Within HSE06, trigonal Al2TeO6 in P-31m (-1.5% biaxial strain in the (11-20) plane) is found to have a theoretical band gap of 3.99 eV. Within PBEsol, ZrRhPdPt in Pmmm is found to have a theoretical band gap of 0.00 eV. monoclinic BeZnSnGeP4 in C2 was studied in PBEsol (remark: doubtful: it relaxed to a cell whose proportions differ from the given one's by over 8%), where its theoretical band gap equals 0.86 eV. Within HSE06, hexagonal Ba2PbBr3I3 in P-62c is found to have a theoretical band gap of 3.02 eV. Within HSE03, tetragonal RbMg4Bi3 in P4/mmm is found to have a theoretical band gap of 0.89 eV. Within PBEsol0, trigonal AgNa2Cl3 in P-3m1 is found to have a theoretical band gap of 5.00 eV. tetragonal AgCuHgGeTe4 in I-4 (+1.6% uniaxial strain along [110], other dimensions held) was studied in PBEsol, where its theoretical band gap equals 0.00 eV. Within OFR2, trigonal BaSr2RuSb2O6 in P3m1 is found to have a theoretical band gap of 0.00 eV. Within r2SCAN, monoclinic HfH2S2 in C2/m (on the lattice of HfH2Se2) is found to have a theoretical band gap of 2.00 eV. Within HSE06, orthorhombic Fe5Pt4Ni in Pmmm (+1.2% biaxial strain in the (001) plane) is found to have a theoretical band gap of 0.00 eV. Within rSCAN, tetragonal SrMg6Al2 in P4/mmm (+0.75% biaxial strain in the (001) plane) is found to have a theoretical band gap of 0.00 eV. tetragonal AgSe in I4/m (-2.4% uniaxial strain along [001]) was studied in PBEsol, where its theoretical band gap equals 0.00 eV. Within DD-RSH-CAM, wolframite-type GaTaO4 in P2/c (+2% biaxial strain in the (010) plane, other dimensions held) is found to have a theoretical band gap of 6.18 eV. Experiment gives unstrained GaTaO4 (P2/c) a band gap of 4.61 eV (powder, diffuse reflectance). triclinic C7H9NO2S in P1 (+1.5% biaxial strain in the (100) plane) was studied in HSE06+D3(BJ), where its theoretical band gap equals 5.13 eV. Within r2SCAN+rVV10, Sn8TeS7 in Cm is found to have a theoretical band gap of 0.78 eV. monoclinic MgV2O2F8 in C2/m was studied in LDA, where its theoretical band gap equals 3.21 eV.